DFT results

NbRe2 (P-3m1)
functional: r²SCAN
density of states within about 0.2 eV of the Fermi level: 0.776 states/eV per atom
mean Fermi velocity: 5.409 10⁵ m/s

ordered In$_{0.5}$Ga$_{0.5}$S$_{0.25}$Se$_{0.75}$ (P3m1, no. 156), under biaxial strain of -3% in the (0001) plane, other dimensions fixed
functional: vdW-DF
mean electron effective mass: 0.13 m_e

germanium(IV) oxide (GeO$_{2}$) (I4$_{1}$/amd, no. 141)
functional: HSE03
computed band gap: 4.35 eV
expt.: GeO2 (rutile, P42/mnm): band gap = 4.68 eV

tungsten titanium carbide (WTi$_{4}$C$_{5}$) (R$\bar{3}$m, no. 166), (10$\bar{1}$0) in-plane biaxial strain of +2%
functional: PBE
density of states within about 0.2 eV of the Fermi level: 0.243 states/eV per atom
energy relative to the unstrained cell: 14.39 meV/atom
mean in-plane stress, positive in tension: 10.99 GPa

molybdenum ruthenium silicide (MoRuSi) (P$\bar{6}$2m, no. 189)
functional: PET-OMat-S (machine-learned potential)
shear modulus (Hill average): 103.1 GPa
Young's modulus (Hill average): 270.9 GPa
elastic constant C11: 403.2 GPa
elastic constant C12: 159.1 GPa
elastic constant C13: 180.8 GPa
elastic constant C33: 333.9 GPa

GaIn2BBi4 (P3m1)
functional: PET-OMat-S (machine-learned potential)
elastic constant C44: 14.20 GPa

molybdenum antimonide (MoSb) (P6$_{3}$/mmc, no. 194)
functional: PBEsol
remark: doubtful
volume: 20.9 Å³/atom

Ni4Sn3Si (Pm), -1.5% biaxial strain in the (010) plane
functional: r²SCAN
volume: 15.4 Å³/atom

alpha-lithium iron(II) phosphate, (100) in-plane biaxial strain of +0.8%
functional: PET-OMat-S (machine-learned potential)
remark: not the ground state
volume: 10.9 Å³/atom
expt.: unstrained LiFePO4 (Pnma): volume = 10.41 Å³/atom (293 K, diffraction)

boron orthophosphate (BPO$_{4}$) (P1, no. 1), (001) in-plane biaxial strain of -1%
functional: PBEsol
mean electron effective mass: 0.82 m_e

NaLiW2O4 (C2/m)
functional: PBEsol
remark: doubtful
density of states within about 0.2 eV of the Fermi level: 0.112 states/eV per atom

LiTlCl3 (Fm-3m)
functional: PBEsol
remark: without LO-TO splitting
highest zone-center phonon frequency: 233 cm-1

NiCu$_{3}$ intermetallic (I4/mmm, no. 139)
functional: LDA
volume: 10.6 Å³/atom

ordered Hf$_{0.5}$Zr$_{0.5}$O$_{2}$ (P$\bar{4}$m2, no. 115), (001) in-plane biaxial strain of -3%
functional: HSE06@PBE
computed smallest direct gap: 6.432 eV

Ni$_{2}$PtPd intermetallic (I4/mmm, no. 139)
functional: EAM (force field)
remark: without LO-TO splitting
highest zone-center phonon frequency: 258 cm-1

R8 elemental silicon
functional: PET-OMat-S (machine-learned potential)
volume: 18.2 Å³/atom
expt.: Si (Fd-3m): volume = 20.02 Å³/atom (diffraction)